{"compound": "MoReSe4", "space_group": "Cm", "system": "freestanding sheet, 2 layers", "method": "DFT (r2SCAN)", "DOS within ~0.2 eV of EF [states/eV per atom]": 0.415}
{"compound": "Janus PtSeS", "method": "vdW-DF2", "DOS within ~0.4 eV of EF [states/eV per atom]": 0.173}
{"compound": "galena (lead monosulfide)", "space_group": "Fm-3m", "experiment": "volume = 26.06 Å³/atom (250 K, diffraction)", "method": "DFT (LDA)", "average volume per atom [Å³ per atom]": 24.9}
{"compound": "Ba3CdO4", "space_group": "Pm-3m", "method": "DFT (PBE)", "bulk modulus B [GPa]": 71}
{"compound": "wolframite-type zinc tungsten oxide", "method": "DFT (r2SCAN)", "calculated largest Eg near the Fermi energy [eV]": 3.295, "calculated ε(lowest unoccupied) − ε(highest occupied) [eV]": 3.295}
{"compound": "CdO", "space_group": "Fm-3m", "experiment": "bulk modulus = 150 GPa (powder, high-pressure X-ray diffraction)", "method": "PBE+D3(BJ)", "bulk modulus B [GPa]": 133}
{"compound": "W2Mo2GeSi7", "space_group": "Pm", "system": "neutral Ge-on-Mo antisite (site 2 of 2), 24-atom cell, from the pure elements", "method": "DFT (PBE)", "remark": "doubtful: it includes the strain energy of another functional's geometry", "E_form [eV]": 5.77}
{"compound": "wurtzite MgTe", "space_group": "P63mc", "system": "(10-10) surface, 11.9 Å film", "method": "DFT (PBE)", "remark": "doubtful: it includes the strain energy of another functional's geometry", "surface energy [J m⁻²]": 0.31}
{"compound": "MoCrSi2", "space_group": "P21", "system": "(001) surface, 9.4 Å film", "method": "r2SCAN+rVV10", "DOS within ~0.2 eV of EF [states/eV per atom]": 0.665}
{"compound": "Ga4TeSeS2", "space_group": "P3m1", "method": "PBEsol+D3(BJ)", "polycrystalline shear modulus in the Voigt-Reuss-Hill approximation [GPa]": 25.90, "E_Hill [GPa]": 63.98, "frequency of the highest optical mode at Γ in the computed cell [cm-1]": 338.7, "Poisson's ratio (Hill)": 0.235}
{"compound": "Sn3Si3Ge10", "space_group": "Imm2", "system": "point defect Al_{Sn} (next to 2 Ge and 2 Si), 1 in 6", "method": "r2SCAN+rVV10", "calculated ε(lowest unoccupied) − ε(highest occupied) [eV]": 0.000}
{"compound": "WSBr", "space_group": "F-43m", "method": "PW91", "calculated E_gap [eV]": 0.95}
{"compound": "Si2GeSn (11-20) surface", "space_group": "R3m", "system": "4.1 Å film, hydrogen-capped", "method": "DFT (LDA)", "E_vac − E_VBM [eV]": 5.07}
{"compound": "PdNiSi2 (010) surface", "space_group": "P2_1/m", "system": "10.2 Å film", "method": "DFT (PBEsol)", "work function φ [eV]": 4.84}
{"compound": "VMoCo2Ni2", "space_group": "C2", "method": "PET-OMat-S (machine-learned potential)", "polycrystalline transverse sound velocity [km s⁻¹]": 3.016, "ΘD (elastic) [K]": 442.9}
{"compound": "PtPdSi2", "space_group": "Pmn2_1", "method": "DFT (r2SCAN)", "unit-cell parameter a [angstrom]": 3.564, "b-axis lattice constant [angstrom]": 5.578, "length of lattice vector c [angstrom]": 6.015}
{"compound": "InGa3N4", "space_group": "Pm-3m", "method": "DFT (PBEsol)", "remark": "doubtful: the cell and its end members may not have kept one structure", "energy relative to the composition-weighted average of GaN and InN in their Fm-3m forms [meV/atom]": 102.8}
{"compound": "diamond (carbon)", "system": "(111) facet, 4.1 Å film, hydrogen-capped", "method": "LAK", "CBM depth below vacuum [eV]": 0.74}
{"compound": "In3Sb", "space_group": "Pm-3m", "system": "point defect O_{i}⁰, 32-atom cell", "method": "DFT (LDA)", "DOS within ~0.4 eV of EF [states/eV per atom]": 0.452}
{"compound": "CsRbO6Cl2", "space_group": "R3m", "method": "DFT (LDA)", "remark": "doubtful: it includes the strain energy of another functional's geometry", "energy relative to the composition-weighted average of RbO3Cl and CsO3Cl in their R3m forms [meV/atom]": 6.520}
{"compound": "GaAlNAs", "space_group": "P3m1", "system": "(11-20) surface, 7.0 Å film", "method": "RPBE", "E_vac − E_VBM [eV]": 4.76}
{"compound": "ε-copper(I) antimonide (100) surface", "system": "8.6 Å film", "method": "DFT (PBE)", "work function φ [eV]": 4.33}
{"compound": "Pd2AgSn2", "space_group": "P3m1", "system": "(11-20) surface, 6.7 Å film", "method": "DFT (PBE)", "work function φ [eV]": 4.39}
{"compound": "trigonal tellurium", "experiment": "volume = 34.00 Å³/atom (diffraction)", "method": "DFT (PBE)", "average volume per atom [Å³ per atom]": 35.1}